SrNi₄Ge₂ (I4/mcm, #140) was studied in PBE, where its average volume per atom equals 15.1 A^3/atom.
ScGaO₃ (C2/m, #12) (-2% uniaxial strain along [100]) was studied in PBEsol, where its average volume per atom equals 11.7 A^3/atom.
In2GaSb2P (Cm) was studied in PET-MAD-S 1.6 (machine-learned potential), where its average volume per atom equals 29.5 A^3/atom.
Within AM05, LaAuO₂ (R3̄m, #166) (at 10 GPa) is found to have an average volume per atom of 17.8 A^3/atom.
YSc₄GaN₆ (Cm, #8) was studied in r2SCAN, where its average volume per atom equals 11.8 A^3/atom.
Within PBE, Ba₂SrNb₃O₉ (P3̄m1, #164) is found to have an average volume per atom of 13.9 A^3/atom.
Within PBEsol, wurtzite InN (P6₃mc, #186) (+1.5% biaxial strain in the (0001) plane) is found to have an average volume per atom of 15.7 A^3/atom. Experiment gives unstrained InN (P63mc) a volume of 15.39 Å³/atom (diffraction).
Within PBEsol, Hf₅C₅O₂ (C2/m, #12) is found to have an average volume per atom of 11.8 A^3/atom.
CsBiF4 (R-3m) was studied in r2SCAN, where its average volume per atom equals 19.8 A^3/atom.
In4P3Cl3 (P-1) (-2% biaxial strain in the (001) plane) was studied in optB88-vdW, where its average volume per atom equals 25.0 A^3/atom.
Within r2SCAN, Ti3SiO8 (C2/m) is found to have an average volume per atom of 9.8 A^3/atom.
SnGe2O6 (C2) was studied in MACE-MPA-0 (machine-learned potential), where its average volume per atom equals 15.7 A^3/atom.
Within MEAM (force field), NiAl (R3̄m, #166) (started as CuPt type) is found to have an average volume per atom of 12.8 A^3/atom. Measurements on NiAl (Pm-3m) find a volume of 11.96 Å³/atom (diffraction).
Within PBE, BaSrTi2O6 (P4/mmm) is found to have an average volume per atom of 12.7 A^3/atom.
Within PET-MAD-S 1.6 (machine-learned potential), BaCuPbO₄ (I4mm, #107) is found to have an average volume per atom of 14.0 A^3/atom.
BaSnO₂ (P4mm, #99) (-1.5% biaxial strain in the (001) plane) was studied in PET-OMAD-S (machine-learned potential), where its average volume per atom equals 17.7 A^3/atom.